1. ZB AsIn: HSEsol theoretical band gap 0.37 eV; vs experimental value: band gap = 0.42 eV (zinc blende)
2. CoIn2Mn (#225), at 3 gigapascals: DFT (LDA) theoretical band gap 0.00 eV
3. AgCuIn (#156): DFT (r2SCAN) theoretical band gap 0.00 eV
4. IMn2P (#8), uniaxially strained by -3% along [100], zero transverse strain: hybrid DFT (HSE06) theoretical band gap 1.93 eV
5. CoIr7Sc4 (#12), uniaxially strained by +2.4% along [001]: DFT (PBEsol) theoretical band gap 0.00 eV
6. CdHgSSe (R3m), -1.5% uniaxial strain along [0001], other dimensions held: DFT (r2SCAN) theoretical band gap 0.20 eV
7. Ba2O6SnZr (#123): HSE06@PBE theoretical band gap 4.03 eV; vs experimental value: BaZr0.5Sn0.5O3 (alloy, Pm-3m): band gap = 4.2 eV (UV-vis diffuse reflectance at room temperature)
8. AgAuTe4 (#13), uniaxially strained by +1.5% along [010]: DFT (r2SCAN) theoretical band gap 0.00 eV; vs experimental value: unstrained AgAuTe4 (P2/c): band gap = 0 eV (metallic, no gap)
9. S2Zr, 2D sheet: HSEsol theoretical band gap 1.95 eV
10. PTa (#187), (11-20) in-plane biaxial strain of -0.75%: r2SCAN+rVV10 theoretical band gap 0.00 eV; vs experimental value: unstrained PTa (I41md): band gap = 0 eV (metallic, no gap)
11. MgZnO2 (P3m1): HSE06@PBE theoretical band gap 3.49 eV; vs experimental value: Mg0.5Zn0.5O (alloy): band gap = 4.5 eV (film, metastable solid solution)
12. HfSiO4 (F-43m): GW (G₀W₀@PBE) theoretical band gap 7.00 eV; vs experimental value: HfSiO4 (amorphous): band gap = 6.0 eV
13. Ba4CdHgSn2 (#166): DFT (LDA) theoretical band gap 0.00 eV
14. CoGa5Y (#123), at 1.5 gigapascals: DFT (PBE) theoretical band gap 0.00 eV; vs experimental value: CoGa5Y (P4/mmm) at ambient pressure: band gap = 0 eV (a metal, no gap)
15. Co4Nb3Ti (#123), (001) in-plane biaxial strain of +2%: DFT (LDA) theoretical band gap 0.00 eV
16. hexagonal CdS: HSE03 theoretical band gap 2.07 eV; vs experimental value: band gap = 2.42 eV
17. trigonal BaSi2 (P-3m1), +1.5% shear strain between [11-20] and [0001]: WC theoretical band gap 0.00 eV; vs experimental value: unstrained BaSi2 (Pnma): band gap = 1.3 eV
18. ordered Ga1.5Al0.5O3 (#8), (100) in-plane biaxial strain of +1%: PBE0@PBE theoretical band gap 4.81 eV; vs experimental value: Ga1.5Al0.5O3 (alloy, monoclinic beta, C2/m): band gap = 5.15 eV (film, XPS energy loss onset)
19. SnGeSi8 (R3m), +1.5% biaxial strain in the (0001) plane: hybrid DFT (HSE06) theoretical band gap 0.73 eV
20. ordered Sn0.125Ge0.125Si0.75 (#111), uniaxially strained by +0.75% along [110]: DFT (PBE) (remark: doubtful: the gap is so narrow that the bands may be crossed or inverted) theoretical band gap 0.14 eV
21. Sr4Bi2O (I4/mmm): HSE06@PBE theoretical band gap 1.57 eV
22. ZrW2N3 (I4/mmm): r2SCAN+SOC theoretical band gap 0.00 eV
23. GeNiPtSi (#6), at 15 gigapascals: SCAN theoretical band gap 0.00 eV
24. Co6IrNi (#187): DFT (r2SCAN) theoretical band gap 0.00 eV